First-principles data

Formula	Space group	System	measured	Functional	Remark	Average electron effective mass [mₑ]
Ba2LaNbO6	C2/m	+3% shear, axes [010] and [100]	-	PBEsol	-	0.78
In2AlPAs2	Pm	using the In2GaPAs2 cell parameters	-	PBEsol	-	0.04
Mg6Cd2Zn4Te3Se9	Pm	-	-	PBEsol	-	0.11
ZnIn4P4Se	R3m	-	-	r2SCAN	-	0.09
Ti3Si2GeN8	Cm	at 10 GPa	-	LAK	-	1.14
zirconium titanate	I41md	at 6 GPa	-	revTPSS	-	1.14
Al7PAs4Sb2	R3m	-	-	BEEF-vdW	-	0.15
CaPbSeS	P4mm	-	-	HISS	-	0.16
CdClI	P21/m	-	-	GLLB-SC	-	0.38
C5H3I2N	Fmm2	at 3 GPa	-	r2SCAN+D4	-	0.73
Rb2HgSnSe4	I-42m	using the K2HgSnSe4 cell parameters	-	HSE06	-	0.25
Al2SiO5	Cmcm	-	-	r2SCAN	-	0.41
Si	C2/m	+2.4% biaxial strain in the (010) plane	unstrained Si (Fd-3m): electron mass = 0.191 mₑ (the transverse mass)	HSE06	-	0.28
Pb3Sb2O8	C2/m	-	-	rev-vdW-DF2	-	0.38
cubic BaTiO3	Pm-3m	at 4 GPa	BaTiO3 (P4mm): electron mass = 6.5 m_e (n-type)	PBEsol	-	0.54
Ca2BiI	R-3m	-	-	LDA	-	0.35
selenium monosulfide	P1	at 3 GPa	-	r2SCAN+D4	-	0.78
FeP4	C2221	-	-	TASK	-	0.55
LiScPb2O6	R3	-	-	vdW-DF	-	0.45
Ag4SiGeS6	P1	-	-	MS2	-	0.20
Lu2CN2O2	P-3m1	-	-	PBEsol	-	0.62
IGZO	R3m	-	InGaZnO4 (amorphous): electron mass = 0.34 m_e	BLYP	-	0.16
Al4B2N4AsP	Cm	-	-	r2SCAN+D3(BJ)-ATM	-	0.32
C4F4S3	P-1	-	-	HISS+SOC	doubtful	3.31
Ge3SiC4	P-6m2	-	-	GFN1-xTB (tight binding)	doubtful: it relaxed to a cell whose proportions differ from the given one's by over 8%	0.58
C10H8Br2I2N2Pd	P-1	-	-	rVV10	doubtful	2.80
YSc2Ga3N6	Cm	-	-	PBEsol	-	0.44
Mg4Zn3O7	R3m	(11-20) biaxial strain, ε_∥ = -4.5%, ε_⊥ = 0	-	PBEsol	-	0.37
Cs2PbTe2	Ibam	-	-	HSE06	doubtful	1.11
3R-copper gallium oxide	-	+2.25% shear, axes [1-100] and [0001]	-	SOGGA11	-	0.51
CaIn2GeCl6	R3	-	-	PBEsol	-	0.94
NaLiLuSbS4	P2/m	-	-	PBEsol	-	0.39